Computed values

compound, symmetry, system, theory, remark, result, expt.
Na2CdSnS4, C2, on the r2SCAN+rVV10 structure, B3LYP, -, theoretical band gap Eg 3.24 eV, -
phase II cesium nitrate, -, -, vdW-DF-cx, -, cell volume per atom 17.5 A^3/atom, volume 18.00 Å³/atom (diffraction)
Fe4O5, #63, -, "PET-OMat, Reuss's bound at 300 K, on a structure that the potential relaxed and DFT didn't", -, compression modulus 153 GPa, "bulk modulus 188 GPa (high-pressure Fe4O5, powder, 300 K, synchrotron XRD in diamond-anvil cell)"
almandine (Fe3Al2Si3O12), -, -, optB88-vdW, in its own antiferromagnetic order, net magnetic moment μ 0.00 μB/atom, -
CaAl2Si2O7(OH)2·H2O, Cmcm, -, PBE0, -, a-axis lattice constant 5.832 Å; lattice parameter b 8.837 Å; cell length c 13.123 Å, "a = 5.854, b = 8.797, c = 13.139 Å (diffraction, on the paper's own axes)"
aragonite calcium carbonate, #62, -, B3LYP, -, a-axis lattice constant 5.835 Å; lattice parameter b 4.998 Å; cell length c 8.017 Å, "a = 5.742, b = 4.961, c = 7.97 Å (diffraction, on the paper's own axes)"
KEuSiS4, #4, -, RPBE, -, a-axis lattice constant 6.751 Å; lattice parameter b 6.915 Å; cell length c 8.970 Å; unit cell parameter beta 106.36 degrees, -
portlandite (calcium hydroxide), -, -, vdW-DF-cx, -, compression modulus 38 GPa, "bulk modulus 31.6 GPa (single crystal, Brillouin scattering)"
Ba2ZnSi2O7, #15, -, revPBE, -, ΔEf -2.60 eV atom⁻¹, -
cubic Laves phase YIr2, -, -, r2SCAN+D3, -, cell volume per atom 17.6 A^3/atom, volume 17.75 Å³/atom (diffraction)
danburite (CaSi2B2O8), -, -, DFT-r2SCAN, -, cohesive energy (Ec) 6.57 eV atom⁻¹, -
K4Ge(P2S6)2, #15, -, AM05, -, theoretical band gap Eg 2.28 eV, K4Ge(P2S6)2 (monoclinic): band gap 3.0 eV (single crystal)
BaAl4Se7, #7, r2SCAN+rVV10 optimized structure, DD-r2SCANH with spin-orbit coupling, -, theoretical band gap Eg 3.95 eV, -
zinc antimonate (ZnSb2O6), #136, -, AM05, -, theoretical lowest direct bandgap 0.84 eV, "optical gap 3.38 eV (the weak onset of a forbidden direct transition, at an unstated temperature, from a Tauc plot, on a single crystal)"
D023 hafnium trialuminide, -, -, LAK, -, a-axis lattice constant 3.997 Å; cell length c 17.157 Å, "a = 3.988, c = 17.14 Å (powder X-ray diffraction)"
orthorhombic silicon diselenide, #72, -, rVV10, -, ΔEf -0.34 eV atom⁻¹, "formation enthalpy -180 kJ/mol (298 K, thermochemical tables)"
B11 TiAu, -, -, LAK, -, cell volume per atom 17.6 A^3/atom, TiAu (Pm-3m): volume 17.23 Å³/atom (diffraction)
chromium(II) sulfide (CrS), #15, -, r2SCAN+rVV10, -, ΔEf -0.89 eV atom⁻¹, "formation enthalpy -0.8066 eV/atom (monoclinic, 298 K)"
Ni2ZrAl, Fm-3m, -, DFT-r2SCAN, -, ΔEf -0.61 eV atom⁻¹, -
sillenite Bi12TiO20, -, -, DFT-HSE06, -, G (polycrystalline average) 26.6 GPa; polycrystalline Young's modulus E 68.9 GPa; isotropic Poisson ratio ν 0.294; single-crystal elastic constant C11 117 GPa; single-crystal elastic constant C12 24.9 GPa; single-crystal elastic constant C13 24.9 GPa, "C11 125 GPa (295 K), C12 26 GPa (295 K, piezoelectric resonance)"
Na2O, Fm-3m, -, DFT-PBE, -, cell volume per atom 14.6 A^3/atom, volume 14.25 Å³/atom (diffraction)
C14 YOs2, -, -, "PET-MAD (a learned potential that was trained on r2SCAN), at its own relaxed structure and not DFT's", -, ΔEf -0.35 eV atom⁻¹, "formation enthalpy -74.4 kJ/mol, or -0.257 eV/atom (powder, direct synthesis calorimetry at 1473 K)"
GdPd3, Pm-3m, -, DFT (LDA), -, cell volume per atom 16.4 A^3/atom, volume 16.98 Å³/atom (diffraction)
Nd4InSbS9, #96, -, SCAN, -, a-axis lattice constant 10.172 Å; cell length c 27.980 Å, "a = 10.072, c = 27.829 Å (293 K, diffraction)"